Calculated properties

Crystal  Space group  System  Theory  Calculated smallest direct gap [eV]  experiment
Ruddlesden–Popper Li2SrTa2O7  I4/mmm  +3% uniaxial strain along [001]  GW (G0W0@PBE)  4.204  Li2SrTa2O7 (Cmcm): optical gap = 3.9 eV (roughly, at an unstated temperature, by diffuse reflectance, on a powder)
CdI2-type SnSe2  -  -  B3LYP  1.860  smallest direct gap = 1.97 eV (CdI2 type, single crystal, 77 K, allowed direct transitions, optical absorption edge)
InGa2Al3N6  P3m1  -  HSE06@PBE  2.336  -
InAsO4  P3121  +2.4% biaxial strain in the (0001) plane, other dimensions held  DFT (PBEsol)  2.499  -
ilmenite-type LiAsO3  -  -  HSE06@PBE  5.689  -
ordered Cd0.5Zn0.5Se0.5Te0.5  P3m1  on the lattice of MgZnSeTe  HSE06@PBE  1.679  -
ordered K0.5Li0.5HO  Pm  -3% biaxial strain in the (100) plane  HSE06@PBE  4.790  -
GeSi3C4  P3m1  -0.75% biaxial strain in the (0001) plane  GFN1-xTB (tight binding)  3.417  -
zinc-blende Si0.5Ge0.5  F-43m  -  r2SCAN meta-GGA  1.851  -
hexagonal YAlO3  P63/mmc  -  PBE0  6.446  -
ordered Cd0.5Zn0.5S  Cm  +1% uniaxial strain along [001], other dimensions held  DFT (PBEsol)  1.332  -
ferroelectric orthorhombic ZrO2  -  -1.6% uniaxial strain along [001]  r²SCAN0  6.803  unstrained ZrO2 (monoclinic, P21/c): smallest direct gap = 5.3 eV (electron energy loss spectroscopy)
MgCd2ZnS4  P3m1  -3.6% uniaxial strain along [11-20]  HSE06@PBE  2.509  -
ordered SrHf0.5Zr0.5O3  Pmm2  on the lattice of Sr2HfTiO6  DFT (PBE)  3.953  -
ordered Si0.125Ge0.875  Amm2  -  HSE06 hybrid DFT  0.736  -
ordered SrZr0.5Ti0.5O3  I4/m  at 6 GPa  DFT (PBE)  2.693  -
GeS  -  nanosheet, +2% biaxial strain in its plane  rVV10  1.920  -
ordered Ga0.5Al0.5As0.5Sb0.5  P3m1  -  DFT-LDA  0.280  -
KSn2Br5  I4/mcm  on the lattice of KSn2I5  r2SCAN meta-GGA  2.947  -
Sn2BiTaO6  Amm2  -  r2SCAN meta-GGA  2.776  -
GaP  P63mc  on the lattice of GaAs  HSE06 hybrid DFT  1.431  GaP (P63mc): band gap = 2.19 eV (nanostructure, film, 10 K, photoluminescence excitation)
ordered W0.25Mo0.75S2  Pmm2  -  HSE06@PBE  2.000  -
Cd4SSeTe2  P3m1  -  HSE06 hybrid DFT  1.048  -
NaMg4LaSb4  P2/m  on the lattice of NaMg4LaBi4  HSE06@PBE  0.962  -